MS2 gives In2N4ScY (space group P4mm, no. 99) a computed E_gap of 0.83 eV.
LAK predicts that fluorite-type cobalt disilicide (-2% uniaxial strain along [111]) has a mean atomic volume of 12.6 Å3/atom. Measurements on unstrained CoSi2 (Fm-3m) find a volume of 12.87 Å³/atom (diffraction).
GFN1-xTB (tight binding) gives 3R-MoSe2 (space group R3m) (remark: doubtful: it relaxed to a cell whose proportions differ from the given one's by over 8%; without LO-TO splitting) a highest phonon wavenumber at q = 0 (without LO–TO splitting) of 290 1/cm. As measured, MoSe2 (monolayer, P63/mmc) has a highest zone-centre phonon of 355.1 cm⁻¹ (monolayer, 4 K, near-resonant Raman).
PET-OMat-S (machine-learned potential) gives Mg5CdZn4Sn2 (space group I4/mmm) (remark: without LO-TO splitting) a highest phonon wavenumber at q = 0 (without LO–TO splitting) of 233 1/cm.
PET-OMat-S (machine-learned potential) predicts that CaSnTe2 (space group R-3m, no. 166) has an E_form of -0.94 eV per atom.
DFT-HSE06 predicts that CaCl2-type platinum dioxide has a computed minimum direct energy gap of 2.110 eV.
DFT-r2SCAN gives Ni2CuAl (space group I4/mmm) a room-temperature resistivity of 4.2 micro-ohm cm.
MACE-MPA-0 (machine-learned potential) predicts that OsPd5 (space group Cmmm, no. 65) has a G_VRH of 71.99 GPa, an E_VRH of 190.8 GPa, a Poisson's ratio (Voigt–Reuss–Hill average) of 0.325, a longitudinal wave velocity of the polycrystalline aggregate of 4.579 km s⁻¹, a transverse wave speed c_T in a polycrystalline solid of 2.331 km s⁻¹ and a Debye temperature from elastic wave velocities of 314.7 K.
DFT-PBEsol predicts that Al4CuRh3 (space group Im-3m, no. 229) (remark: doubtful: the cell and its end members may not have kept one structure) has a formation energy referenced to the Pm-3m phases of RhAl and CuAl of 4.718 meV/atom.
PBEsol+SOC predicts that VFePtPd (space group I-4m2) (remark: doubtful) has a density of states N(E) averaged over approximately E_F ± 0.2 eV of 0.972 states/eV per atom, a max. atomic spin moment m_s of 2.589 μB and a maximum absolute local orbital moment of 0.073 μB.
r2SCAN+SOC predicts that Mg2S2Te3Zn3 (space group R3m, no. 160) has a computed minimum direct energy gap of 0.853 eV.
DFT (LDA) predicts that AlNbRu2 (space group Fm-3m, no. 225) (remark: without LO-TO splitting) has a highest phonon wavenumber at q = 0 (without LO–TO splitting) of 309 1/cm.
BEEF-vdW gives A15 tantalum a mean atomic volume of 18.8 Å3/atom. When Ta (P-421m) is measured, the volume is 18.44 Å³/atom (295 K, diffraction).
SCAN predicts that SnGeO4 (space group P21/c) has a formation energy referenced to the Pa-3 phases of SnO2 and GeO2 of -2.497 meV/atom.
HISS predicts that AlB (space group R3m, no. 160) has a density of states N(E) averaged over approximately E_F ± 0.2 eV of 0.157 states/eV per atom and an avg. Fermi velocity v_F of 13.85 10⁵ m/s.
DFT-r2SCAN predicts that Al6GaSb7 (space group R3m, no. 160) has a harmonic average of the effective mass of holes over crystal directions of 0.178 m_0.
DFT-HSE06 gives MoN2Ti (space group P-6, no. 174) a density of states N(E) averaged over approximately E_F ± 0.4 eV of 0.137 states/eV per atom.
mTASK gives L12 Rh3Ta (-3.6% uniaxial strain along [110]) a density of states N(E) averaged over approximately E_F ± 0.2 eV of 0.444 states/eV per atom and an avg. Fermi velocity v_F of 6.107 10⁵ m/s.
r2SCAN+rVV10 gives NaSnAs (space group P63mc) a harmonic average of the effective mass of holes over crystal directions of 0.334 m_0.
DFT-HSE06 predicts that GaIn2N6Sc3 (space group P3m1, no. 156) has a computed E_gap of 2.27 eV.
AM05 gives half-Heusler AsIrTi a harmonic average of the effective mass of holes over crystal directions of 0.394 m_0.
DFT-r2SCAN gives Zn2CdS2Se (space group Cmc21) an average electronic part of the relative permittivity of 5.747 and a directionally averaged long-wavelength refractive index of 2.397.
PET-OMAD-S (machine-learned potential) predicts that Al6Co4NbTa (space group I4/mmm, no. 139) (-0.5% biaxial strain in the (100) plane) has a lowest q = 0 optical phonon frequency ν_opt (minus sign if imaginary) of 119.7 1/cm.
DFT-r2SCAN gives MgZr3 (space group Pm-3m) an electron-phonon coupling parameter of 0.595 and an electronic mean free path at room temperature of 2.255 nm.
DFT-HSE06 predicts that AgCu3Se6Si2 (space group P1, no. 1) has a mean atomic volume of 22.0 Å3/atom.
DFT-r2SCAN predicts that ordered Sr0.25Ca0.75S (space group Cmmm, no. 65) has a harmonic average of the effective mass of holes over crystal directions of 0.533 m_0.
DFT-r2SCAN predicts that Al2NP (space group P3m1) (-0.5% biaxial strain in the (0001) plane) has a mean atomic volume of 14.9 Å3/atom.
DFT (LDA) predicts that Au8HfW (space group Cmmm, no. 65) has a density of states N(E) averaged over approximately E_F ± 0.2 eV of 0.533 states/eV per atom.
DFT-PBEsol predicts that MgV2S6 (space group C2/m) (remark: without LO-TO splitting) has a highest phonon wavenumber at q = 0 (without LO–TO splitting) of 536 1/cm.
DFT-PBEsol predicts that Al2GaIn3P6 (space group Pmm2, no. 25) has a directionally averaged long-wavelength refractive index of 3.168.
PBEsol+SOC predicts that Cu8Ga (space group I4/mmm, no. 139) has a density of states N(E) averaged over approximately E_F ± 0.2 eV of 0.305 states/eV per atom.
DFT-HSE06 predicts that AlF5Mn (space group Immm, no. 71) (+0.8% biaxial strain in the (100) plane) has a computed E_gap of 5.85 eV.